First-principles data

formula, space group, system, experiment, theory, remark, volume [Å³/atom]
monoclinic titanium tantalum carbide (Ti2TaC2), C2/c, -, -, r2SCAN+SOC, -, 12.5
orthorhombic Bi2GeO5, Cmc2_1, (100)-plane biaxial strain: +0.75%, unstrained Bi2GeO5 (Cmc21): volume 14.46 Å³/atom (diffraction), r2SCAN meta-GGA, -, 14.8
cubic Sm3CoSn intermetallic, Pm-3m, -, -, r2SCAN meta-GGA, doubtful, 28.7
ScPdCdZn, F-43m, -, -, r2SCAN meta-GGA, -, 17.3
HgAt, F-43m, -, -, r2SCAN meta-GGA, -, 49.4
tetragonal Al2InP2As, I-4m2, (110)-plane biaxial strain: -1.5%, -, r2SCAN meta-GGA, -, 22.5
SiC, Imm2, -, "SiC (24-layer polytype, R3m): volume 10.37 Å³/atom (diffraction)", WC, -, 11.5
trigonal Rh2Al2Sn intermetallic, P-3m1, -, -, r2SCAN+SOC, -, 16.7
hexagonal Cu3Sn intermetallic, P6_3/mmc, (0001)-plane biaxial strain: -2%, "unstrained Cu3Sn (Cmcm): volume 14.28 Å³/atom (293 K, diffraction)", r2SCAN meta-GGA, -, 13.8
orthorhombic tridymite (SiO2), C222_1, (100)-plane biaxial strain: +2%, unstrained SiO2 (C2221): volume 15.08 Å³/atom (diffraction), HSE06 hybrid DFT, -, 16.3
InGa3As2Sb2, Amm2, -, -, B3LYP+SOC, -, 28.7
trigonal In2AuSn2 intermetallic, P3m1, -, -, SOGGA, -, 25.1
orthorhombic ordered K0.5Na0.5Mg0.25Zn0.75P, Fmm2, +1% uniaxial deformation along [100], -, DFT-LDA, -, 20.2
rhombohedral indium gallium phosphide (InGa6P7), R3m, (0001)-plane biaxial strain: +2%, -, GFN1-xTB (tight binding), -, 23.5
monoclinic cesium rubidium iridium sulfide (CsRb2Ir3S6), Cm, (001)-plane biaxial strain: +1%, -, r2SCAN meta-GGA, -, 22.0
rhombohedral ordered Mg0.25Hg0.5Zn0.25Se, R3m, +2.4% uniaxial deformation along [0001], -, DFT (PBEsol), -, 26.7
rhombohedral MgBe3SeTe3, R3m, -0.8% uniaxial deformation along [0001], -, r2SCAN meta-GGA, -, 23.6
monoclinic N2S3O, Cc, external pressure of 8 GPa, -, PBEsol+D3, -, 13.2
tetragonal Sr2NaAsO, P4/mmm, -, -, HSE06 hybrid DFT, -, 22.8
orthorhombic MoAl intermetallic, Pmma, -, -, DFT (PBEsol), -, 15.0
Be5Hf, P6/mmm, -, -, rSCAN, -, 10.1
cubic magnesium palladium copper germanide (MgPdCuGe), F-43m, -, -, GAM, -, 15.3
trigonal GaBNP, P3m1, (10-10)-plane biaxial strain: -1.5%, -, r2SCAN meta-GGA, -, 11.5
trigonal Pt7Ni2 intermetallic, P-31m, -, -, DFT (PBEsol), -, 14.2
tetragonal MgZr2Rh intermetallic, P4mm, external pressure of 4.5 GPa, -, r2SCAN meta-GGA, -, 18.8
Pb2Zn2SSe3, R3m, -, -, r2SCAN+rVV10, -, 27.9
Na2HgSiS4, I-42m, -1.5% uniaxial strain along [110], -, HISS, -, 23.9
trigonal Ga2B4As3Sb3, P3m1, -, -, CAM-B3LYP+SOC, -, 18.8
zinc-blende BP, F-43m, -, volume 11.77 Å³/atom (diffraction), BLYP, -, 12.2
tetragonal ordered Hf0.5Ti0.5SiO4, I-4m2, -, -, SG4, -, 10.2
BeHg2Te3, Cmc21, -, -, HSE06 hybrid DFT, -, 30.2
orthorhombic cesium rubidium palladium fluoride (CsRbPdF4), Pmmm, -, -, r2SCAN meta-GGA, -, 22.7